First-principles data

formula  symmetry  system  theory  remark  result  experiment
monoclinic lithium cerium ruthenium oxide (LiCe2RuO6)  C2/m  -  HSE06  -  magnetic moment 0.10 μ_B/atom  -
Ni2SnBi  P3m1  -  SevenNet-l3i5 (machine-learned potential)  -  C44 48.96 GPa; Poisson's ratio (Hill) 0.354; aggregate compressional wave velocity V$_{P}$ 3.791 km s⁻¹; polycrystalline transverse sound velocity 1.804 km s⁻¹; elastic Debye temperature θ$_{D}$ 228.0 K  -
InLaS$_{2}$  R$\bar{3}$m  pressure: 1 GPa  r²SCAN  -  calculated direct band gap 2.179 eV  -
Si$_{2}$H$_{2}$Cl$_{4}$  P2$_{1}$/c  -  LDA  -  calculated direct band gap 4.297 eV  -
CuAu$_{3}$La$_{4}$  Pmm2  -  PBEsol  -  enthalpy of formation -0.62 eV/atom  -
hcp Co  -  -2.4% axial strain in the [1$\bar{1}$00] direction  PBEsol  doubtful  Fermi velocity averaged over the Fermi surface 3.442 10⁵ m/s  -
GaTa$_{6}$Si  P$\bar{6}$m2  -  PET-OMAD-S (machine-learned potential)  -  minimum optical phonon frequency ω$_{min}$ at the Γ point (imaginary modes negative) 60.58 cm-1  -
LiKRbP  P2$_{1}$/m  -  MVS  doubtful  directionally averaged hole effective mass (harmonic mean) 5.044 m_0  -
PuSn3  Pm-3m  -  PBEsol  not the ground state  atomic volume 24.2 Å³/atom  volume = 24.81 Å³/atom (diffraction)
C7H9NO2S  P1  -  HSE06+D3(BJ)  -  calculated energy gap 5.11 eV  -
Mo$_{5}$WN$_{3}$  P3m1  -  r²SCAN  -  near-Fermi-level density of states (DOS, window half-width ≈ 0.2 eV) 0.525 states/eV per atom  -
TaHf7N4  P3m1  -0.8% biaxial strain in the (0001) plane  HSE06  -  calculated energy gap 0.00 eV  -
CrSrLi$_{2}$O$_{4}$  I$\bar{4}$2m  -  SevenNet-l3i5 (machine-learned potential)  -  K$_{0}$ 75 GPa  -
Mg$_{2}$BaGe$_{2}$  I4/mmm  -  HSE06  doubtful: it includes the strain energy of another functional's geometry  enthalpy of formation -0.52 eV/atom  -
ordered Mg$_{0.4}$Cd$_{0.2}$Zn$_{0.4}$Se  I$\bar{4}$m2  +2.4% axial strain in the [100] direction  r2SCANh  -  calculated direct band gap 2.587 eV  -
K5AgO2Se  P4/mmm  -  PBEsol  -  low-frequency dielectric constant 8.3  -
NaScS2  R-3m  +1.5% uniaxial strain along [11-20]  GLLB-SC  -  calculated energy gap 3.29 eV  -
Zn$_{2}$SO$_{4}$  P2/c  -  LDA+U  -  directionally averaged hole effective mass (harmonic mean) 0.629 m_0  -
Cu$_{3}$RuNi  Imm2  -  HISS  -  near-Fermi-level density of states (DOS, window half-width ≈ 0.2 eV) 0.451 states/eV per atom  -
K$_{3}$TeO$_{3}$F$_{3}$  R3  under biaxial strain of -3% in the (0001) plane  SevenNet-l3i5+D3(BJ) (machine-learned potential)  -  atomic volume 17.0 Å³/atom  -
IrLa$_{2}$CaO$_{6}$  R$\bar{3}$  -  GAM  -  atomic volume 14.4 Å³/atom  -
Mn$_{2}$Ge  P6$_{3}$/mmc  FM  BEEF-vdW  -  near-Fermi-level density of states (DOS, window half-width ≈ 0.4 eV) 0.909 states/eV per atom; electron spin polarization in an energy window around E$_{F}$ -16.74 %; maximum spin magnetic moment on a single atom 2.587 Bohr magnetons  -
In$_{5}$N$_{2}$Sb$_{3}$  Imm2  pressure: 3 GPa  v2-sregTM  -  near-Fermi-level density of states (DOS, window half-width ≈ 0.2 eV) 0.263 states/eV per atom  -
SbVO$_{4}$  I4$_{1}$/a  -  r²SCAN  -  D$_{calc}$ 5.493 g/cc; average nearest-neighbor distance 1.838 angstrom; a 5.044 angstrom; cell length c 11.25 angstrom; mean Sb-site bond distance (CN = 8) 2.372 angstrom  SbVO4 (P42/mnm): density = 5980 kg/m³